First-principles data

yuanjiangite (AuSn), +1% uniaxial deformation along [11-20]
functional: HSE12s
remark: doubtful: differences from other cells or methods may come from unequal k-meshes, smearings or other settings
cell volume per atom: 23.1 Å3/atom
experiment: unstrained AuSn (P63/mmc): volume = 22.35 Å³/atom (diffraction)